Within PBE+D3(BJ), ordered Ta₀.₂₅Nb₀.₇₅Se₂ (space group P2/m) is found to have an electronic density of states near the Fermi level (within about 0.4 eV) of 0.515 states/eV per atom.
Within PBEsol, Pd7AuIn4 (space group P-6m2) (at 8 GPa) is found to have an electronic density of states near the Fermi level (within about 0.4 eV) of 0.351 states/eV per atom.
face-centered cubic Ni (non-spin-polarized) was studied in optB88-vdW (remark: doubtful), where its electronic density of states near the Fermi level (within about 0.4 eV) equals 2.095 states/eV per atom.
Within PBEsol+D3(BJ), AlB₂As₃ (space group P-3m1) (at 3 GPa) is found to have an electronic density of states near the Fermi level (within about 0.4 eV) of 0.327 states/eV per atom.
Within PBEsol, Zr₄Cr₃N₇ (space group C2/m) is found to have an electronic density of states near the Fermi level (within about 0.4 eV) of 0.356 states/eV per atom, a spin polarisation near the Fermi level of 1.49 % and a largest on-site spin moment of 2.586 μ_B.
In experiments on CrN (NaCl type), the ordered moment is 2.4 μB (for Cr, low temperature, neutron diffraction). Within r2SCAN, CrN (space group I4/mmm) is found to have an electronic density of states near the Fermi level (within about 0.4 eV) of 0.163 states/eV per atom and a largest on-site spin moment of 2.514 μ_B.
Within LDA, CuO (space group P6₃/mmc) (biaxial ε∥ = +3%, (0001) plane) (remark: doubtful: it relaxed to a cell whose proportions differ from the given one's by over 8%) is found to have an electronic density of states near the Fermi level (within about 0.4 eV) of 1.038 states/eV per atom, a ΔE vs. the undeformed cell of 26.36 meV per atom and a half-trace of the in-plane stress tensor (compression negative) of 11.76 GPa.
Within PW91, Bi₂Se (space group P-3m1) (biaxial ε∥ = +2.4%, (10-10) plane) is found to have an electronic density of states near the Fermi level (within about 0.4 eV) of 0.418 states/eV per atom.
Within optB88-vdW, In5Bi3 (space group I4/mcm) is found to have an electronic density of states near the Fermi level (within about 0.4 eV) of 0.473 states/eV per atom.
Nb₃TiO₈ (space group C2/m) was studied in PBE, where its electronic density of states near the Fermi level (within about 0.4 eV) equals 0.543 states/eV per atom and its spin polarisation near the Fermi level equals 9.11 %.
Within optB88-vdW, Fe₂AsBr (space group P-6m2) (FM ordering) is found to have an electronic density of states near the Fermi level (within about 0.4 eV) of 0.944 states/eV per atom, a spin polarisation near the Fermi level of -50.55 % and a largest on-site spin moment of 1.807 μ_B.
Experiment gives SrRuO3 (Pnma) an ordered moment of 1.4 μB (for Ru, at a low temperature, by neutron diffraction, on a powder). SrRuO3 (space group Pnma) was studied in PBE, where its electronic density of states near the Fermi level (within about 0.4 eV) equals 0.466 states/eV per atom, its spin polarisation near the Fermi level equals -32.76 % and its largest on-site spin moment equals 1.365 μ_B.
TaSSe (space group R3m) was studied in r2SCAN, where its electronic density of states near the Fermi level (within about 0.4 eV) equals 0.444 states/eV per atom.
Ni₈As₆BiSb (space group Fmm2) (uniaxial [001] strain of +3%, laterally clamped) was studied in LDA, where its electronic density of states near the Fermi level (within about 0.4 eV) equals 0.652 states/eV per atom.
Within PBEsol, NbSi₃C₂Ge₂ (space group P3m1) (at 4 GPa) is found to have an electronic density of states near the Fermi level (within about 0.4 eV) of 0.370 states/eV per atom.
Within MS2, Hf₃Ta₂Se₈Te₂ (space group P3m1) is found to have an electronic density of states near the Fermi level (within about 0.4 eV) of 0.364 states/eV per atom.